Computed values

CuGaI4 (space group P2/m), at 1.5 GPa | PBE+D3(BJ) | volume 28.7 Å^3/atom; vs experimental value: CuGaI4 (I-4) at ambient pressure: volume = 35.91 Å³/atom (diffraction)
trigonal Cr₃O (space group P3̄1c) | PET-OMAD-S (machine-learned potential) | volume 9.9 Å^3/atom
antiperovskite Fe3RhN (space group Pm-3m), -1% biaxial strain in the (001) plane | DFT-PBE | volume 11.3 Å^3/atom
hexagonal FeSe (space group P6₃/mmc), spins alternating (10-10) planes | DFT-PBEsol | volume 15.1 Å^3/atom; vs experimental value: FeSe (P63/mmc): volume = 17.06 Å³/atom (diffraction)